| Formula | Symmetry | System | Method | Remark | Result | experiment |
|---|---|---|---|---|---|---|
| Cr8ZrMo7F48 | R-3, #148 | - | r2SCAN+U | - | bulk modulus 29 GPa | - |
| SiTeS | P21/c, #14 | - | r2SCAN+rVV10 | - | volume 29.2 Å³/atom | - |
| Sb4O4Se3 | Amm2, #38 | - | DFT-r2SCAN | - | volume 19.0 Å³/atom | - |
| Zr6AlN | R-3, #148 | - | DFT-r2SCAN | - | shear modulus 44 GPa; Young's modulus 118 GPa | - |
| Sm6MoO12 | R-3, #148 | - | DFT-HSE06 | 4f levels left out | theoretical band gap 3.50 eV | - |
| CaZn2O3 | Immm | - | DFT-r2SCAN | - | magnetic moment 0.00 μB/atom | - |
| Mg2Ag5Sn | Pbam | (031) surface | DFT-r2SCAN | - | surface energy 0.79 J/m2 | - |
| Bi4Sb3S | Pm, #6 | (10-2) facet | r2SCAN+rVV10 | - | surface energy 0.41 J/m2 | - |
| CuIn3Sb2Te2 | Cm | - | DFT-HSE06 | - | theoretical least direct gap 0.51 eV | - |
| alpha-Sn | Fd-3m, #227 | (110) facet | r2SCAN+rVV10 | - | work function 4.45 eV | Sn (phase not stated): work function = 4.4 eV (value at 0 K) |
| Cd2SbBr | I-42d, #122 | - | HSE06+D3 | - | magnetic moment 0.00 μB/atom | - |
| Ba8HfTi7O24 | I4/mmm, #139 | - | DFT-r2SCAN | - | formation energy -3.43 eV/atom | - |
| Eu3HgO | Pm-3m, #221 | (110) facet | DFT-r2SCAN | - | surface energy 0.70 J/m2 | - |
| Cs4BaI6 | R-3c, #167 | (10-10) facet | r2SCAN+rVV10 | - | surface energy 0.21 J/m2 | - |
| Cu5Cr2O10 | P-1, #2 | (001) facet | r2SCAN+U+rVV10 | - | ionization potential 6.53 eV | - |
| BeO | P42/mnm, #136 | - | r2SCAN+rVV10 | - | theoretical band gap 8.02 eV | BeO (P63mc): band gap = 10.5 eV (300 K, average over anisotropy) |
| fcc Li | - | - | DFT-r2SCAN | - | formation energy 0.00 eV/atom | - |
| NbTeSe | R3m, #160 | - | optB86b-vdW | - | volume 24.1 Å³/atom | - |
| Cs3As5O9 | P31m, #157 | - | DFT-r2SCAN | - | volume 22.7 Å³/atom | volume = 21.95 Å³/atom (diffraction) |
| ScW(PO4)3 | R-3, #148 | - | DFT-HSE06 | - | theoretical band gap 3.85 eV | - |
| ScWB4 | Pbam, #55 | - | DFT-r2SCAN | - | shear modulus 193 GPa; Young's modulus 457 GPa | - |
| Cs2LiSbBr6 | Fm-3m, #225 | - | r2SCAN+rVV10 | - | depth of the self-trapped hole's level 1.26 eV; hole self-trapping energy 0.522 eV | - |
| As2Te2S | R-3m, #166 | orbitals: As S Te | r2SCAN+D3 | - | theoretical excess of a free layer's least direct gap over its band gap 0.07 eV; depth of a free layer's highest filled level below the vacuum's 5.03 eV; step in the vacuum level across a free layer 0.00 eV; theoretical excess of a free layer's band gap over the crystal's 0.33 eV; net moment of a free layer 0 μB per nm² | - |
| A15 Nb | - | (211) facet, slab: large | DFT-r2SCAN | - | adsorption energy of F by r2SCAN -2.42 eV | - |